DFT results

Crystal  Space group  Case  lab value  Functional  Remark  Result
monoclinic ordered Ta0.6Nb0.4C  C2/m, No. 12  -  -  DFT (PBEsol)  -  heat of formation -0.66 eV atom⁻¹
SbBN2  P-6m2  -  -  rev-vdW-DF2  -  average volume per atom 12.2 A^3/atom
orthorhombic Zr2Au3In3  Amm2, No. 38  -  -  DFT (PBEsol)  -  average volume per atom 19.6 A^3/atom
orthorhombic FeCoPtNi  Pmmm, No. 47  -  Fe0.25Co0.25Ni0.25Pt0.25 (alloy, Fm-3m): saturation moment per atom = 1.456 μB (50 K, isothermal magnetization curve)  vdW-DF-cx  -  magnetic moment per atom 1.38 μB/atom
hexagonal niobium carbide  P63/mmc, No. 194  on the lattice of NbN  -  DFT (PBEsol)  without LO-TO splitting  highest phonon wavenumber at q = 0 (without LO–TO splitting) 752 cm^-1
Ni  Fm-3m  -  ordered moment = 0.6 μB (for Ni, reduced to saturation at 0 K)  DFT (PBE)  -  DOS within ~0.2 eV of EF 1.696 states/eV per atom; average electron speed at the Fermi level 2.828 10⁵ m/s; spin polarization near EF -79.67 %; largest atomic spin magnetic moment 0.688 Bohr magnetons
Hf2VN3  P-3m1  +1.2% biaxial strain in the (11-20) plane  -  DFT (r2SCAN)  -  out-of-plane strain normal to (11-20) -1.244 %
orthorhombic ZnSnPAs  I212121, No. 24  -  -  DFT (PBE)  -  heat of formation -0.19 eV atom⁻¹